r2SCAN run on orthorhombic zinc germanium nitride (space group Pna2_1, No. 33), biaxially strained by +2.25% in the (001) plane finished: energy relative to the unstrained cell = 14.05 meV/atom, mean in-plane stress, positive in tension = 8.480 GPa
PBEsol run on PbFCl-type BaFI finished: volume = 28.0 Å³ per atom [expt.: volume 28.74 Å³/atom (diffraction)]
r2SCAN run on Ga5N2AsSb2 (space group Cm, No. 8) finished: lowest optical phonon at the zone centre (negative if imaginary) = 54.56 cm⁻¹
PET-OMat-S (machine-learned potential) run on SrCaNBr (space group P-3m1) finished: lowest optical phonon at the zone centre (negative if imaginary) = 50.04 cm⁻¹
PBEsol run on Pb3Zn2STe4 (space group Cm) finished: volume = 33.7 Å³ per atom
r2SCAN run on Ti2ZnSn (space group I4/mmm, No. 139) finished: volume = 17.0 Å³ per atom
r²SCAN+SOC run on K2Li4LaAcAs4 (space group C2/m, No. 12) (remark: doubtful) finished: mean electron mass = 0.77 electron masses
SevenNet-0 (machine-learned potential) run on MnCo2 (space group Fd-3m, No. 227) finished: shear modulus (Hill average) = 35.93 GPa, Young's modulus (Hill average) = 97.76 GPa, elastic constant C11 = 145.7 GPa, elastic constant C12 = 102.3 GPa, elastic constant C44 = 50.35 GPa, Poisson's ratio (Hill average) = 0.360
HSE12s run on Ti2NbV2Fe (space group C2/m, No. 12), biaxially strained by -4.5% in the (100) plane finished: calculated band gap = 0.00 eV
r2SCAN run on Cu2InGaSe4 (space group I-4, No. 82), +2% [110] uniaxial strain (remark: without LO-TO splitting) finished: top optical phonon = 232 cm⁻¹
optPBE-vdW run on TiCu2Al3 (space group Pm, No. 6) finished: volume = 14.7 Å³ per atom
HSE06 run on Mo2NbSi2 (space group P4/mbm, No. 127) finished: volume = 14.6 Å³ per atom
r2SCAN run on LiIn3Mn4Sn4 (space group I4mm, No. 107) finished: net moment = 1.23 μB per atom
AFQMC run on cubic BAs (space group F-43m) finished: volume = 13.6 Å³ per atom [expt.: volume 13.63 Å³/atom (diffraction)]
r2SCAN run on L12 Pt3Ag (space group Pm-3m, No. 221), +2% [110] uniaxial strain, lateral dimensions fixed (remark: without LO-TO splitting) finished: top optical phonon = 192 cm⁻¹
PET-MAD-S 1.6 (machine-learned potential) run on Ge3S2Se (space group Immm) finished: lowest optical phonon at the zone centre (negative if imaginary) = -147.0 cm⁻¹
PBEsol run on β-cristobalite silica (space group I-42d, No. 122), biaxially strained by +3% in the (100) plane finished: calculated smallest direct gap = 5.562 eV [expt.: unstrained SiO2 (P42/mnm): optical gap 8.75 eV (single crystal, 290 K, optical absorption threshold)]
BLYP run on Mo8Al3B (space group P422, No. 89) finished: density of states within about 0.4 eV of the Fermi level = 0.719 states/eV per atom
HSE06 run on Zr4Mo4Al3Ga (space group Amm2), +2.4% biaxial strain in the (001) plane finished: calculated band gap = 0.00 eV
LDA run on Ru3Al (space group Fm-3m, No. 225) finished: density of states within about 0.2 eV of the Fermi level = 1.373 states/eV per atom, mean Fermi velocity = 1.743 10⁵ m/s, largest spin moment on one atom = 0.000 μB
PBEsol run on Cd4SSe2Te (space group R3m), +1% biaxial strain in the (10-10) plane finished: lowest optical phonon at the zone centre (negative if imaginary) = 24.30 cm⁻¹
HSE12s+SOC run on Co4PtAl5 (space group P4/mmm, No. 123) finished: calculated band gap = 0.00 eV
SOGGA run on BaAgBr6 (space group R-3m) finished: energy of formation = -1.00 eV per atom
revTPSS run on Sc4AsN3 (space group Pm-3m) (remark: doubtful: it includes the strain energy of another functional's geometry) finished: energy of mixing from ScN and ScAs in the Fm-3m structure = 477.4 meV/atom
r2SCAN run on GeSi5 (space group I-4m2, No. 119), -3% [110] uniaxial strain (remark: without LO-TO splitting) finished: top optical phonon = 512 cm⁻¹
r2SCAN run on Ga2AlB3N2P4 (space group Cm, No. 8), biaxially strained by +0.75% in the (001) plane finished: energy relative to the unstrained cell = 1.337 meV/atom, mean in-plane stress, positive in tension = 2.147 GPa
r²SCAN+D3(BJ) run on V2SnWS8 (space group Pmm2) finished: energy of formation = -0.76 eV per atom
LDA run on MoCo2 (space group Cmcm, No. 63), at a pressure of 5 GPa finished: density of states within about 0.2 eV of the Fermi level = 1.116 states/eV per atom
r2SCAN run on Ga3AlN4 (space group I-42m) finished: lowest optical phonon at the zone centre (negative if imaginary) = 209.4 cm⁻¹
r²SCAN+SOC run on ZrZnAg2 (space group I-4m2) finished: density of states within about 0.2 eV of the Fermi level = 0.385 states/eV per atom, mean Fermi velocity = 4.899 10⁵ m/s
mBEEF run on MgPb3Se3Te (space group R3m, No. 160) finished: energy of formation = -0.60 eV per atom
r2SCAN run on HfAuAl (space group F-43m, No. 216), biaxially strained by -0.5% in the (001) plane finished: volume = 20.1 Å³ per atom